Simulation summary

r2SCAN0 predicts that GdFe3B4O12 (space group R32) has a calculated smallest valence-to-conduction band separation at the same k-point of 5.28 eV.

HISS gives Ba4Ga4SnSe12 (space group P-421c) (on the r2SCAN+rVV10 structure) a calculated smallest valence-to-conduction band separation at the same k-point of 2.82 eV. As measured, it has a band gap of 2.16 eV (tetragonal).

r2SCAN0 gives ferrosilite (FeSiO3) (space group Pbca) a calculated smallest valence-to-conduction band separation at the same k-point of 4.32 eV.

HSE06+D3 gives NaCl-type NaBr a calculated smallest valence-to-conduction band separation at the same k-point of 5.61 eV. Measurements on it find a band gap of 7.5 eV (rock-salt, approximate).

G0W0@PBE predicts that RbSb (space group P212121) (geometry from r2SCAN plus rVV10 nonlocal correlation) has a calculated smallest valence-to-conduction band separation at the same k-point of 1.24 eV. In experiments on RbSb (P212121), the band gap is 0.88 eV.

B3LYP gives K2HgC4N4 (space group Fd-3m) a calculated smallest valence-to-conduction band separation at the same k-point of 7.82 eV.

PBE+D3 gives LiIO3 (space group P63) a calculated smallest valence-to-conduction band separation at the same k-point of 3.60 eV.

an optimally tuned hybrid with spin-orbit coupling predicts that CuBaSF (space group P4/nmm) (geometry: r2SCAN) has a calculated smallest valence-to-conduction band separation at the same k-point of 3.24 eV. Experiment gives it a band gap of 3.2 eV (298 K, bulk sample, undoped).

HSE06 gives Nb3CuO8 (space group P21/c) (geometry: r2SCAN) a calculated smallest valence-to-conduction band separation at the same k-point of 1.86 eV. Experimentally, Nb3CuO8 (P21/c) has a smallest direct gap of 1.45 eV (powder, optical absorption edge).

HSE06 with spin-orbit coupling predicts that Rb3Sb2Br9 (space group P-3m1) (on the r2SCAN+rVV10 structure) has a calculated smallest valence-to-conduction band separation at the same k-point of 2.22 eV. Measurements on it find an optical gap of 2.48 eV.

an optimally tuned hybrid with spin-orbit coupling gives Pb3O4 (space group P42/mbc) (geometry: r2SCAN) a calculated smallest valence-to-conduction band separation at the same k-point of 2.39 eV.

PBE0 predicts that alpha-BeH2 has a calculated smallest valence-to-conduction band separation at the same k-point of 7.40 eV.

HSEsol gives spinel CdTm2S4 (remark: 4f levels left out) a calculated smallest valence-to-conduction band separation at the same k-point of 1.99 eV. Experimentally, CdTm2S4 (Fd-3m) has a band gap of 2.4 eV (spinel).

QSGW with the vertex predicts that SnCdTl2Se4 (space group I-42m) (geometry from r2SCAN plus rVV10 nonlocal correlation) has a calculated smallest valence-to-conduction band separation at the same k-point of 1.69 eV. Measurements on it find a band gap of 1.39 eV (optical).

HSE06+D3 predicts that Sr2CaWO6 (space group P21/c) has a calculated smallest valence-to-conduction band separation at the same k-point of 4.81 eV. Experiment gives it an optical gap of 3.6 eV (at room temperature, from the onset of optical absorption).

DD-RSH-CAM with spin-orbit coupling predicts that SnZnCu2S4 (space group I-4) (geometry: r2SCAN) has a calculated smallest valence-to-conduction band separation at the same k-point of 1.74 eV.